PBEsol predicts that Sr2HfS4 (space group Pbam) has a formation energy from the elements of -1.95 eV per atom. PBEsol gives Ta₃V₃N₄ (space group P4mm, no. 99) a compression modulus of 311 GPa. LDA predicts that cubic zirconium(III) nitride (+0.8% biaxial strain in the (110) plane) has a V/N of 11.7 Å³ per atom. In the lab, unstrained ZrN (Fm-3m) shows a volume of 11.99 Å³/atom (diffraction). r2SCAN+D3(BJ) gives Hf₂SnPtSe₈ (space group P2/m, no. 10) (-1.2% uniaxial strain along [100]) a V/N of 24.7 Å³ per atom.